Calculated properties

PBE run on hexagonal YMn₆Sn₄Ge₂ (#191) finished: net moment = 0.94 μB per atom [observed: saturation moment per atom 0.9846 μB (hexagonal, Ge on 2c, single crystal, 1.8 K, DC magnetization)]
PBE run on Al3P2As (P3m1) finished: calculated band gap = 1.34 eV
PBEsol run on cubic Al₃Au (#221) (remark: without LO-TO splitting) finished: top optical phonon = 298 cm⁻¹
HSEsol run on cubic perovskite AgTaO₃, +3% (001) biaxial strain finished: calculated band gap = 3.14 eV
PBE run on tetragonal BaNi₂PAs (#99), +1.6% axial strain in the [110] direction finished: volume = 19.5 Å³ per atom
r2SCAN run on cubic CdF₂ finished: volume = 13.0 Å³ per atom [observed: volume 13.03 Å³/atom (diffraction)]
LAK run on SiTiN (Pmn21) finished: density of states within about 0.2 eV of the Fermi level = 0.195 states/eV per atom, spin polarisation near the Fermi level = -15.10 %, largest spin moment on one atom = 0.758 μB
MACE-MPA-0 (machine-learned potential) run on tetragonal RuNiAl₂ (#123) finished: energy of formation = -0.70 eV per atom